Simulation summary

According to DFT (PBE), La$_2$Br$_5$Cl in Pm, No. 6 (remark: doubtful: it includes the strain energy of another functional's geometry) has a formation energy of -2.2 eV per atom.
At the DFT (PBE) level, a (010) slab of Ga$_2$BaAs$_2$ in P2$_1$/c, No. 14 (10.1 Å thick layer) shows a surface energy of 0.7 J/m².
At the DFT (PBE) level, neutral C in an interstitial position ($\mathrm{C_{i}}$) in RuWN$_2$ in P3m1, No. 156 (32-atom supercell, referenced to the pure elements) shows a formation energy of 5.0 eV.
According to WC, a (11-20) slab of AlTlPAs in P3m1, No. 156 (12.3 Å thick layer) (remark: doubtful: it includes the strain energy of another functional's geometry) has a surface energy of 0.4 J/m².
At the DFT (PBEsol) level, Ta substituting for Ti in tetragonal SrTiO3 in I4/mcm (1 in 8) (remark: doubtful) shows a net spin moment of the cell of 0.245 μB and a largest spin moment on one atom of 0.035 μB.
At the DFT (PBEsol) level, a (110) slab of AgZn$_2$Sr in P4/mmm, No. 123 (7.3 Å thick layer) shows a surface energy of 0.5 J/m².
At the PBE+D2 level, Ga$_3$Al$_3$In$_2$N$_2$As$_6$ in C2, No. 5 (remark: doubtful: it includes the strain energy of another functional's geometry) shows an energy of mixing from InGa3NAs3 and InAl3NAs3 in the Pmm2 structure of 2.764 meV/atom.
At the DFT (LDA) level, a (100) slab of BiBaO$_2$Cl in Cmcm, No. 63 (8.7 Å thick layer) shows an electron affinity of 3.3 eV.
As measured, Au2S3 (amorphous) has a density of 8.75 g/cm³. According to DFT (PBEsol), gold(III) sulfide (Au$_2$S$_3$) in Fdd2, No. 43 has a lattice constant a of 11.51 Å, a lattice constant b of 14.19 Å, a lattice constant c of 4.998 Å and a density of 7.976 g/cm³.
At the HSE06@PBE level, a 2D slab of Bi$_2$Sb$_2$SeTe$_5$ in C2/m, No. 12 (layer number N = 1) shows a calculated band gap of 1.1 eV.
According to r2SCAN+rVV10, Te-site As ($\mathrm{As_{Te}}$) (site 7 of 7) in GeBi$_3$SbTe$_7$ in P3m1, No. 156 (x_As = 4.76%) has a lattice constant a of 4.323 Å, a lattice constant c of 23.88 Å, a mean distance from the doped site to its 3 nearest neighbours of 2.822 Å and a change in volume per atom of -2.807 %.
According to DFT (PBEsol), neutral H in an interstitial position ($\mathrm{H_{i}}$) in ZrHfN$_2$ in P-6m2, No. 187 (supercell of 36 atoms) has a largest shift of a host atom of 0.040 Å.
At the DFT (PBE) level, WCrMo$_2$B$_{16}$ in P-1, No. 2 (remark: doubtful: it includes the strain energy of another functional's geometry) shows an energy of mixing from MoCrB8 and MoWB8 in the C2/m structure of 5.426 meV/atom.
At the DFT (PBEsol) level, a (010)-oriented film of InScN$_2$ (t$_{film}$ ≈ 8 Å, surface ∥ parent {110}_cubic, outermost Sc → Ga) shows a mean distance to the nearest neighbour of 2.151 Å, a height between the outermost atoms of 6.535 Å and a distance from a replaced site to the nearest atom of the rest of the film of 2.033 Å.
According to DFT (LDA), Sb$_4$Se$_3$Te$_3$ in Pm, No. 6 has a calculated gap between filled and empty levels of 0.104 eV.
At the PBE+D3 level, Be$_2$CaAsP in C2/m, No. 12 shows a hole mass (harmonic mean over directions) of 0.238 m_e and an energy of mixing from CaBe2P2 and CaBe2As2 in the P-3m1 structure of 3.628 meV/atom.
Measurements on bulk SnO2 (rutile, P42/mnm) find a band gap of 3.7 eV (0 K). According to DFT (PBEsol), the (10-10) surface of SnO2 in P3121 (10.6 Å film) has a calculated band gap of 1.3 eV.
At the PET-OMat-S (machine-learned potential) level, Hg$_4$SeS$_3$ in Pmm2, No. 25 shows a volume of 28 Å³ per atom.
According to PBE+D3(BJ), a 2D slab of ReMoS$_4$ in C2/m, No. 12 (5-layer slab) has a cleavage energy of 0.6 J/m².
According to DFT (PBEsol), lithium aluminum hydride (LiAlH$_4$) in Cmm2, No. 35 (+0.75% biaxial strain in the (110) plane) has a lattice constant a of 5.615 Å, a lattice constant b of 5.708 Å and a lattice constant c of 4.036 Å.
At the DFT (PBEsol) level, Pt-site Zn ($\mathrm{Zn_{Pt}}$) in PtRhW$_6$ in P4/mmm, No. 123 (sublattice concentration 1/4) shows a lattice constant a of 3.944 Å, a lattice constant c of 7.851 Å, a mean distance from the doped site to its 12 nearest neighbours of 2.779 Å and a change in volume per atom of -0.262 %.
According to DFT (PBEsol), a neutral Zr vacancy defect ($\mathrm{Vac_{Zr}}$) (site 2 of 2) in Zr$_2$Hf$_2$N$_3$ in R3m, No. 160 (supercell of 28 atoms) has a mean outward shift of the defect site's first shell of neighbours of 0.103 Å and a largest shift of a host atom of 0.128 Å.
According to DFT (r2SCAN), Cl substituting for Se (site 3 of 6) in HgZn5Se6 in Pm (16.7% Cl) has a lattice constant a of 6.960 Å, a lattice constant b of 3.983 Å, a lattice constant c of 11.21 Å, a mean distance from the doped site to its 4 nearest neighbours of 2.865 Å and a change in volume per atom of 7.833 %.
Measurements on bulk Ru2BaAs2 (I4/mmm) find a band gap of 0 eV (metallic, no gap). According to DFT (LDA), a (101) slab of ThCr2Si2-type Ru$_2$BaAs$_2$ (7.8 Å thick layer) has a calculated band gap of 0.0 eV.